formula  space group  system  functional  remark  magnetic moment per atom [Bohr magnetons per atom]  experiment
CoNi2WO6  R3  at 6 GPa  HSE03  -  0.3  -
WReS3Se  P3m1, #156  -  PBE+D3(BJ)  -  0.0  -
Co2Cu3Al2  R3m  +1% biaxial strain in the (0001) plane, other dimensions held  GGA-PBEsol  -  0.4  -
Mn2Ni4ZnSi (manganese nickel zinc silicide)  R-3m, #166  lattice fixed to that of Mn2Ni4HgSi  optB88-vdW  -  1.0  -
Cs2KNiF6  Fm-3m  -  PBE+U  -  0.3  -
MnPdTe2 (manganese palladium telluride)  P-3m1, #164  uniaxially strained by -1.5% along [0001], zero transverse strain  GGA-PBEsol  -  0.9  -
intermetallic Mn3Al  I4/mmm, #139  (001)-plane biaxial strain: -1%  GGA-PBEsol  -  0.4  -
α-quartz-type FePO4  P3121  -  LDA  not the ground state  0.8  -
Cr2AlGaO6 (chromium aluminum gallium oxide)  R3, #146  -  LDA  not the ground state  0.6  -
Mn3Ni2AgP3 (manganese nickel silver phosphide)  Amm2, #38  (001)-plane biaxial strain: +1.6%  RPBE  -  0.8  -
MnFePt6  Fm-3m  -  PW91  -  1.1  -
VNbO4  Pmmm  -  GGA-PBE  -  0.3  -
Ba3VCr2O9 (barium vanadium chromium oxide)  P63/mmc, #194  -  PBE+U  -  0.3  -
MnTe (manganese telluride)  I-4m2, #119  under an applied pressure of 1.5 GPa  r²SCAN  -  0.0  -
intermetallic IrMn  P4/mmm, #123  -  GGA-PBE  not the ground state  0.6  -
Ca2HfRuO6 (calcium hafnium ruthenium oxide)  C2/m, #12  -  TPSS  -  0.2  -
Sc2CoSiAs4  P-6m2, #187  -  GGA-PBEsol  -  0.2  -
EuSrSeTe  R3m  -4.5% uniaxial strain along [0001], other dimensions held  GGA-PBE  -  1.7  -
intermetallic Fe3Co5  Pmm2, #25  -  GGA-PBEsol  -  2.1  -
CdCr2Se4 (cadmium chromium selenide)  Fd-3m, #227  lattice fixed to that of CdCr2S4  HSEsol  -  0.9  unstrained CdCr2Se4 (spinel, Fd-3m): saturation moment per atom 0.803 μB
CoFe3B4 (cobalt iron boride)  Pm, #6  (010)-plane biaxial strain: -1.2%  GGA-PBE  -  0.4  -
B20 MnSi  P213, #198  +3% biaxial strain in (111), no Poisson relaxation  LDA  -  0.8  unstrained MnSi (B20, P213): saturation moment per atom 0.2 μB (spontaneous moment per Mn; helimagnetic in zero field)
intermetallic GdCo5  P6/mmm, #191  -4.5% uniaxial deformation along [0001]  GGA-PBE  -  2.4  unstrained GdCo5 (P6/mmm): saturation moment per atom 0.2 μB
intermetallic Hf5Co4Ni  P4/mmm, #123  (001)-plane biaxial strain: +3%  GGA-PBEsol  -  0.0  -
VSe2 (vanadium selenide)  -  atomically thin sheet, under an in-plane biaxial strain of +1%  GGA-PBEsol  -  0.3  -
SnCrMoSe6 (tin chromium molybdenum selenide)  P3m1, #156  -  rev-vdW-DF2  -  0.2  -
HfTi3Se8 (hafnium titanium selenide)  Cmmm, #65  -  GGA-PBEsol  -  0.1  -
Co3Ni3Cd2N2 (cobalt nickel cadmium nitride)  P-4m2, #115  -  BLYP  -  0.4  -
InZn4VO7 (indium zinc vanadium oxide)  P63/mmc, #194  -  r²SCAN  -  0.2  -
tetragonal BiFeO3  -  +1.6% biaxial strain in (001), no Poisson relaxation  LDA+U  -  0.0  BiFeO3 (perovskite): saturation moment per atom 0.01 μB (in a saturating field, 5 K, weak ferromagnetism of canted antiferromagnet, epitaxial film, SQUID magnetometry)
Cd2FeO6 (cadmium iron oxide)  -  atomically thin sheet  BLYP  doubtful: the run may have ended in a false, metastable or unconverged electronic or spin state  0.3  -
MnPtAs (manganese platinum arsenide)  P42/mmc, #131  lattice fixed to that of MnPtSb  rev-vdW-DF2  -  1.5  -